Simulation summary

MS-PBEl predicts that Ni2Cu4Al9 (P-3m1, #164) (pressurized to 20 GPa) has a mean density of states in a window of roughly ±0.4 eV centred on EF of 0.206 states/eV per atom. r²SCAN predicts that wurtzite-stannite Cu2ZnSnS4 (pressurized to 12 GPa) has a median optical transition energy E_med of 5.478 eV. LDA predicts that Sn3Hg3Se2Te4 (Cm, #8) has a mean density of states in a window of roughly ±0.4 eV centred on EF of 0.388 states/eV per atom. GGA-PBEsol gives Ca2CoAu3 (C2/m, #12) a mean density of states in a window of roughly ±0.4 eV centred on EF of 0.876 states/eV per atom, a GH of 33.69 GPa, a Young's modulus E in the Hill approximation of 90.40 GPa, a maximum zone-centre vibrational frequency of the computational cell of 220.5 cm^-1, a largest local magnetic moment (spin contribution) of 1.064 μ_B and a polycrystalline Poisson's ratio ν (Hill average) of 0.342. GGA-PBEsol gives Mo2Ru (P-3m1, #164) a B0 of 287 GPa. rVV10 predicts that C2H6Zn (P21/c) (at 8 GPa) (remark: without LO-TO splitting) has a maximum zone-center phonon frequency (no LO-TO splitting) of 3119 cm^-1. PET-MAD-S 1.6 (machine-learned potential) gives MgLaAgSi2 (I-4m2, #119) a GH of 45.52 GPa, a Young's modulus E in the Hill approximation of 113.2 GPa, a C11 of 136.3 GPa, a C12 of 41.94 GPa, a C13 of 45.99 GPa and a C33 of 122.8 GPa. GGA-PBEsol gives CaGeAs2 (I-42d) (remark: doubtful: the gap is so narrow that the bands may be inverted) a direction-averaged hole mass mh (harmonic mean) of 0.178 m_0. TM gives Sm6TaO12 (R-3, #148) a largest local magnetic moment (spin contribution) of 4.826 μ_B. LC-ωPBE predicts that CsLiHgTe2 (I-4m2, #119) has a theoretical VBM–CBM gap of 6.0 eV. GGA-PBEsol gives YPt2Sn (P63/mmc, #194) (-3% [1-100] uniaxial strain) a mean density of states in a window of roughly ±0.2 eV centred on EF of 0.442 states/eV per atom, a total energy per atom referenced to zero strain of 8.719 meV per atom and a uniaxial stress (tension positive) of -4.772 GPa. OFR2 gives Ag2CuIn2 (C2/m) (+3% biaxial strain in the (010) plane, other dimensions held) a mean density of states in a window of roughly ±0.2 eV centred on EF of 0.320 states/eV per atom. EAM (force field) predicts that PtAg (R-3m, #166) ((0001) biaxial strain, ε = +1%) has a volume of 16 Å3/atom. r2SCAN+rVV10 predicts that BaNi3Si (P4/nmm, #129) (lattice fixed to that of BaAu3Si) has a magnetic moment of 0.4 μB per atom. HSE predicts that Ti2NbSiGe5 (C2, #5) (pressurized to 8 GPa) has a volume of 15 Å3/atom. Experimentally, AgGaSe2 (I-42d) has a band gap of 1.8 eV (powder, optical band gap). HSE predicts that AgGaSe2 (Ibam) (remark: doubtful: it relaxed to a cell whose proportions differ from the given one's by over 8%) has a theoretical VBM–CBM gap of 2.4 eV. When PbS0.5Se0.5 (alloy, Fm-3m) is measured, the band gap is 0.33 eV (300 K). LDA predicts that ordered PbS0.5Se0.5 (I41/amd, #141) has a theoretical minimum direct energy gap of 0.360 eV. LC-ωPBE predicts that Ag6AsPO8 (R3, #146) ((10-10) biaxial strain, ε = -4.5%) (remark: doubtful: the cells may differ in a second way, such as a distortion that only some of them made, so their differences needn't come from the stated change) has a theoretical VBM–CBM gap of 7.1 eV. TM gives Hf3PtS8 (P-3m1, #164) (remark: doubtful: it includes the strain energy of another functional's geometry) an enthalpy of formation of -1.4 eV/atom. HSE gives ReWCr10 (P-1, #2) ((001) biaxial strain, ε = +1%) a volume of 12 Å3/atom. HSE predicts that PdIn (P6/mmm, #191) has a volume of 20 Å3/atom. Experimentally, SiO2 (P42/mnm) has an optical gap of 8.75 eV (single crystal, 290 K, optical absorption threshold). HSE06@PBE predicts that fluorite-type SiO2 (Fm-3m, #225) has a theoretical minimum direct energy gap of 3.616 eV. r²SCAN predicts that YSc2InN (P4/mmm, #123) ((100) biaxial strain, ε = +1.5%) has a mean density of states in a window of roughly ±0.2 eV centred on EF of 0.497 states/eV per atom, a total energy per atom referenced to zero strain of 5.556 meV per atom and a ⟨σ∥⟩ (tension positive) of 3.115 GPa. SevenNet-l3i5 (machine-learned potential) predicts that Zn2Al2N2SO (Pm, #6) has a lowest optical phonon frequency at Γ (imaginary shown as negative) of 80.43 cm^-1. r²SCAN predicts that Cs3LiPd2H4 (Amm2, #38) has a me* of 0.39 m_0. v2-sregTM predicts that AlVSe4 (P2/m, #10) (lattice fixed to that of AlTaSe4) has a mean density of states in a window of roughly ±0.2 eV centred on EF of 0.513 states/eV per atom, a spin polarization ratio near the Fermi energy of 44.63 % and a largest local magnetic moment (spin contribution) of 0.790 μ_B. HISS predicts that La4Al2O (I4/mmm, #139) has a mean density of states in a window of roughly ±0.2 eV centred on EF of 0.457 states/eV per atom. GGA-PBEsol gives BaAgCrTe3 (P21/m, #11) (spin polarisation off) a volume of 26 Å3/atom. HSE gives Fe4ZnGa3 (R-3m, #166) (under uniaxial strain of -2.4% in the [1-100] direction, other dimensions fixed) a mean density of states in a window of roughly ±0.2 eV centred on EF of 0.254 states/eV per atom, a spin polarization ratio near the Fermi energy of -25.74 % and a largest local magnetic moment (spin contribution) of 2.640 μ_B. MACE-MPA-0+D3(BJ) (machine-learned potential) gives Ag2HgSnSe3Te (Cm, #8) a lowest optical phonon frequency at Γ (imaginary shown as negative) of 13.47 cm^-1. rVV10 predicts that MgMnSi (P4/nmm, #129) has a mean density of states in a window of roughly ±0.2 eV centred on EF of 0.554 states/eV per atom, a spin polarization ratio near the Fermi energy of -9.08 % and a largest local magnetic moment (spin contribution) of 1.837 μ_B. PET-MAD-S 1.6 (machine-learned potential) gives MoWCoNi2Si4 (C2, #5) (pressurized to 12 GPa) a volume of 13 Å3/atom.